Task: estimate the GGA-PBE result for monoclinic InAl2AsBi2 (space group No. 8).
Answer: frequency of the lowest Γ-point optical mode (negative values denote imaginary frequencies) 30.09 cm^-1

Task: estimate the r2SCAN+D3(BJ) result for hexagonal B2NP (space group No. 187).
Answer: volume per atom 13.3 Å³/atom

Q: What does GGA-PBE give for wurtzite CuI (remark: without LO-TO splitting)?
A: The highest optical phonon frequency at Γ is 136 cm^-1.
When CuI (F-43m) is measured, the highest zone-centre phonon is 133 cm⁻¹ (single crystal, 80 K, Raman).

Task: estimate the GGA-PBEsol result for CdHgZn2Se4 (space group P3m1) (+1% biaxial strain in the (0001) plane).
Answer: lattice parameter a 4.176 angstrom, c 13.63 angstrom, density ρ 6.125 g/cm^3, average nearest-neighbour interatomic distance 2.521 angstrom, shortest center-to-vertex distance in the Cd coordination polyhedron 2.607 angstrom and distance from Cd to its farthest first-shell neighbor 2.624 angstrom

Q: What does GGA-PBE give for tetragonal Pb2ZrTiO6 (space group No. 99) (remark: doubtful)?
A: The effective mass of electrons is 0.93 mₑ.

Task: estimate the GGA-PBEsol result for BaLaCd10 (space group Pmmm).
Answer: DOS within ~0.4 eV of E_F 0.531 states/eV per atom

Q: What does r²SCAN give for monoclinic CoAu2CuSn4 (space group No. 10) (-0.75% [001] uniaxial strain)?
A: The DOS within ~0.2 eV of E_F is 0.469 states/eV per atom, the strain-induced change in total energy is 0.357 meV/atom and the σ (uniaxial, tension positive) is -0.780 GPa.

Q: What does HSE06@PBE give for rhombohedral In2S3 (space group No. 166) (-1% [1-100] uniaxial strain)?
A: The computed smallest valence-to-conduction band gap at the same k-point is 1.691 eV.
In experiments on unstrained In2S3 (β, I41/amd), the smallest direct gap is 2.03 eV (300 K, optical).

Task: estimate the PET-OMAD-S (machine-learned potential) result for Hg4SnSeTe4 (space group R3m).
Answer: volume per atom 26.8 Å³/atom

Q: What does GGA-PBE give for cubic Co3S4 (space group No. 227)?
A: The E_f is -0.44 eV/atom.
In the lab, it shows a formation enthalpy of -359 kJ/mol (cubic, 298 K).

Task: estimate the MS2 result for cubic SiSn (space group No. 216).
Answer: E_f 0.19 eV/atom

Task: estimate the GGA-PBE result for rhombohedral ZnSiCl6 (space group No. 148) (remark: doubtful).
Answer: directional harmonic mean hole mass ⟨1/m_h*⟩⁻¹ 2.188 mₑ

Task: estimate the GGA-PBE result for a sheet of PbS.
Answer: frequency of the lowest Γ-point optical mode (negative values denote imaginary frequencies) 27.07 cm^-1

Q: What does HSE06@PBE give for lanarkite-type Pb2MoO5 (+1% [010] uniaxial strain)?
A: The computed bandgap energy is 3.98 eV.
When unstrained Pb2MoO5 (C2/m) is measured, the band gap is 4.25 eV (single crystal, optical absorption edge).

Task: estimate the GGA-PBE result for Ti2NbGe6 (space group C222) (-1% biaxial strain in the (010) plane).
Answer: volume per atom 16.0 Å³/atom

Task: estimate the SevenNet-l3i5 (machine-learned potential) result for tetragonal GaCu2Zn (space group No. 123) (remark: without LO-TO splitting).
Answer: highest optical phonon frequency at Γ 198 cm^-1

Task: estimate the GGA-PBE result for Mn3PdCu2Al6 (space group P2/m) (at 4.5 GPa).
Answer: net magnetization 0.49 μ_B/atom

Q: What does GGA-PBEsol give for monoclinic In2GaAlO6 (space group No. 8) (under biaxial strain of +2% in the (001) plane)?
A: The effective mass of electrons is 0.21 mₑ.

Task: estimate the GGA-PBE result for antiperovskite Mn3GaC (space group No. 221).
Answer: volume per atom 11.1 Å³/atom
In experiments on it, the volume is 11.83 Å³/atom (diffraction).

Task: estimate the GGA-PBEsol result for auricupride (AuCu3).
Answer: bulk modulus B 170 GPa
When AuCu3 (Pm-3m) is measured, the bulk modulus is 152 GPa.

Q: What does SevenNet-0 (machine-learned potential) give for LiZnNbO4 (space group P4122) (+1% biaxial strain in the (100) plane, other dimensions held)?
A: The strain-induced change in total energy is 1.731 meV/atom and the mean in-plane normal stress in the tension-positive convention is 2.339 GPa.

Task: estimate the GGA-PBE result for trigonal CoPt2Ni2Si4 (space group No. 156) (-0.5% [0001] uniaxial strain).
Answer: computed bandgap energy 0.00 eV

Task: estimate the GGA-PBEsol result for hexagonal Sc2In (space group No. 194) (+1% (11-20) biaxial strain, out-of-plane dimension fixed).
Answer: DOS within ~0.2 eV of E_F 1.374 states/eV per atom, strain-induced change in total energy 2.153 meV/atom and mean in-plane normal stress in the tension-positive convention 1.585 GPa

Q: What does MS2 give for tetragonal Na2HgI4 (space group No. 82)?
A: The effective mass of electrons is 0.57 mₑ.

Q: What does GGA-PBEsol give for cubic BaClI (space group No. 216) (fixed SrClI cell)?
A: The computed smallest valence-to-conduction band gap at the same k-point is 4.316 eV.

Task: estimate the LDA result for ideal beta-cristobalite GeO2 (space group No. 227).
Answer: volume per atom 20.5 Å³/atom
As measured, GeO2 (P42/mnm) has a volume of 9.26 Å³/atom (diffraction).

Task: estimate the HSE06@PBE result for trigonal SnSi4C5 (space group No. 156) (+1% [0001] uniaxial strain).
Answer: computed bandgap energy 1.75 eV

Task: estimate the PBEsol+D3 result for Ba2BiSbO6 (space group Fm-3m) (-1.2% biaxial strain in the (001) plane).
Answer: volume per atom 15.5 Å³/atom
As measured, unstrained Ba2BiSbO6 (Fm-3m) has a volume of 15.79 Å³/atom (diffraction).

Q: What does r2SCAN+rVV10 give for orthorhombic SiH4 (space group No. 63)?
A: The DOS within ~0.2 eV of E_F is 0.117 states/eV per atom.

Task: estimate the GGA-PBEsol result for ScAlO3 perovskite (space group No. 62).
Answer: computed bandgap energy 4.63 eV

Q: What does GFN1-xTB (tight binding) give for rhombohedral GeC (space group No. 166) (at p = 6 GPa) (remark: doubtful: it relaxed to a cell whose proportions differ from the given one's by over 8%)?
A: The volume per atom is 15.5 Å³/atom.

Q: What does GW (G0W0@LDA) give for hexagonal CsF (space group No. 194)?
A: The computed smallest valence-to-conduction band gap at the same k-point is 7.687 eV.